{"formula": "Ba2Ta2O7", "sg": "Imma", "case": "+2.4% shear strain between [001] and [010]", "xc": "r2SCAN", "remark": "without LO-TO splitting", "highest optical phonon frequency at Γ [cm^-1]": 857}
{"formula": "moncheite (PtTe2)", "xc": "rev-vdW-DF2", "remark": "without LO-TO splitting", "highest optical phonon frequency at Γ [cm^-1]": 165}
{"formula": "Al6As2P3Sb", "sg": "P-4m2", "xc": "PBEsol", "remark": "without LO-TO splitting", "highest optical phonon frequency at Γ [cm^-1]": 436}
{"formula": "NbTaW2", "sg": "Fm-3m", "xc": "PBEsol", "remark": "without LO-TO splitting", "highest optical phonon frequency at Γ [cm^-1]": 236}
{"formula": "Al5C3N", "sg": "P63mc", "case": "+0.5% axial strain in the [11-20] direction", "xc": "r2SCAN", "remark": "without LO-TO splitting", "highest optical phonon frequency at Γ [cm^-1]": 894, "measured": "unstrained Al5C3N (P63mc): highest zone-centre phonon = 855 cm⁻¹ (powder, Raman backscattering)"}
{"formula": "InGaBAlAs4", "sg": "Pm", "case": "on the lattice of InGaBAlP4", "xc": "PET-OMAD-S (machine-learned potential)", "remark": "without LO-TO splitting", "highest optical phonon frequency at Γ [cm^-1]": 630}
{"formula": "BiCdFSr", "sg": "P4/nmm", "case": "+1% axial strain in the [110] direction", "xc": "PBEsol", "remark": "without LO-TO splitting", "highest optical phonon frequency at Γ [cm^-1]": 218}
{"formula": "Hf2Nb2Zn", "sg": "I4/mmm", "xc": "PBEsol", "remark": "without LO-TO splitting", "highest optical phonon frequency at Γ [cm^-1]": 223}